tetragonal MoWPt3Au3 (I4mm) / PBE / DOS near E_F (about ±0.4 eV) 1.495 states/eV per atom / enthalpy of mixing ΔH_mix from the P4mm end members Mo2Pt3Au3 and W2Pt3Au3 -1.583 meV atom⁻¹
face-centered cubic lithium / r²SCAN+rVV10 / DOS near E_F (about ±0.4 eV) 0.476 states/eV per atom / orientationally averaged unscreened plasma frequency 6.901 eV / orientationally averaged ρλ figure of merit 9.579 10⁻¹⁶ Ω m² [expt.: Li (Im-3m): plasma energy = 6.4 eV (Drude fit to optical data)]
orthorhombic WMoSi4 (Cmme), neutral Si vacancy (next to 1 Mo, 5 Si and 4 W), 36-atom cell / r2SCAN / DOS near E_F (about ±0.4 eV) 0.293 states/eV per atom
hcp silver, neutral interstitial O, 36-atom cell / PBE (remark: doubtful) / DOS near E_F (about ±0.4 eV) 0.288 states/eV per atom
hexagonal TiWCS (P-6m2), Br dopant on a S site (next to 6 W), 1 in 8 / PBEsol / DOS near E_F (about ±0.4 eV) 0.442 states/eV per atom
rhombohedral Li2CdSiGe2 (R3m), neutral Si vacancy, 24-atom cell / r2SCAN / DOS near E_F (about ±0.4 eV) 0.202 states/eV per atom
cubic InW (Pm-3m) / WC / DOS near E_F (about ±0.4 eV) 0.965 states/eV per atom / orientationally averaged unscreened plasma frequency 6.347 eV / orientationally averaged ρλ figure of merit 7.422 10⁻¹⁶ Ω m²
trigonal TaWSe2Te2 (P3m1), N dopant on a Se site (next to 3 W), under +2% of biaxial strain in the (0001) plane, 25% N / LDA / DOS near E_F (about ±0.4 eV) 0.461 states/eV per atom
ZrTiN2 (P3m1), neutral Zr vacancy, 36-atom cell / PBE / DOS near E_F (about ±0.4 eV) 0.325 states/eV per atom
bcc tantalum, neutral vacancy, 32-atom cell / PBEsol / DOS near E_F (about ±0.4 eV) 1.203 states/eV per atom
cubic PdCd3 (Pm-3m) / PBEsol / DOS near E_F (about ±0.4 eV) 0.322 states/eV per atom
monoclinic Si3C2Ge (P21) / PBEsol / DOS near E_F (about ±0.4 eV) 0.178 states/eV per atom
TiMoP2 (Imm2), As substituting for P (next to 4 Mo and 2 Ti), 1 in 18 / PBEsol / DOS near E_F (about ±0.4 eV) 0.292 states/eV per atom
2H-gold, (10-10)-oriented surface, 20.2 Å film / r2SCAN / DOS near E_F (about ±0.4 eV) 0.298 states/eV per atom
Nb2CS2, Sb substituting for S in a sheet, 25% Sb / PBE / DOS near E_F (about ±0.4 eV) 0.324 states/eV per atom
MnS2 (Fd-3m) / LDA / DOS near E_F (about ±0.4 eV) 0.513 states/eV per atom / largest local magnetic moment (spin contribution) 2.583 μ_B [expt.: MnS2 (Pa-3): ordered moment = 5 μB (for Mn, 4.2 K)]
ZrN (P63/mmc), neutral N vacancy, 36-atom cell / PBEsol / DOS near E_F (about ±0.4 eV) 0.289 states/eV per atom
rhombohedral Au2CuSn3 (R-3c) / PBE / DOS near E_F (about ±0.4 eV) 0.343 states/eV per atom
TaSiC2 (P63mc) / PBEsol / DOS near E_F (about ±0.4 eV) 0.357 states/eV per atom
tetragonal Na5Cd2As3 (I4/mmm) / PBEsol / DOS near E_F (about ±0.4 eV) 0.117 states/eV per atom
tetragonal Sr2TiTaO6 (P4/mmm), neutral Ta self-interstitial, 30-atom cell / rSCAN / DOS near E_F (about ±0.4 eV) 0.255 states/eV per atom
Ti8N5 (P-4m2), neutral N vacancy (site 3 of 4), 26-atom cell / PBEsol / DOS near E_F (about ±0.4 eV) 0.619 states/eV per atom
tetragonal CsOs2O6 (I41/amd), Rb dopant on a Cs site, 1 in 4 / PBE / DOS near E_F (about ±0.4 eV) 0.608 states/eV per atom
trigonal Ta3Mo3Al2C4 (P3m1) / PBEsol / DOS near E_F (about ±0.4 eV) 0.490 states/eV per atom